According to PBE+D3(BJ), SnSSe (space group P3m1) (on the lattice of GeSSe) has a shear modulus (Hill average) of 33.13 GPa, a Young's modulus (Hill average) of 86.33 GPa, an elastic constant C12 of 63.56 GPa, an elastic constant C13 of 34.79 GPa and an elastic constant C33 of 83.34 GPa.
According to DFT-PBE, Pb$_3$Ge$_2$Se$_5$ (space group R$\bar{3}$m) (at 1.5 GPa) has a volume of 26 Å³ per atom.
According to RPBE, SnGe (space group F-43m) has a bulk modulus of 42 GPa.
According to PET-MAD-S 1.6 (machine-learned potential), Sc$_2$NF$_2$Br (space group P$\bar{6}$m2) has an elastic constant C44 of 29.38 GPa.
According to DFT-PBE, VO2 (space group Pnnm) (on the lattice of MnO2) has a net moment of 0.0 μB per atom.
At the LDA+U level, Na2FeO3 (space group Cmc21) (+1% biaxial strain in the (001) plane, other dimensions held) shows a largest spin moment on one atom of 3.210 μB, an energy relative to the unstrained cell of 1.313 meV/atom and a mean in-plane stress, positive in tension of 1.536 GPa.
In the lab, unstrained SiC (3C, F-43m) shows a band gap of 2.2 eV (298 K). According to HSE06@PBE, β-silicon carbide (-1% biaxial strain in the (111) plane) has a theoretical band gap of 2.2 eV.
Experiment gives In (I4/mmm) at ambient pressure a volume of 26.14 Å³/atom (diffraction). At the r²SCAN+rVV10 level, body-centered tetragonal indium (at 8 GPa) shows a volume of 23 Å³ per atom.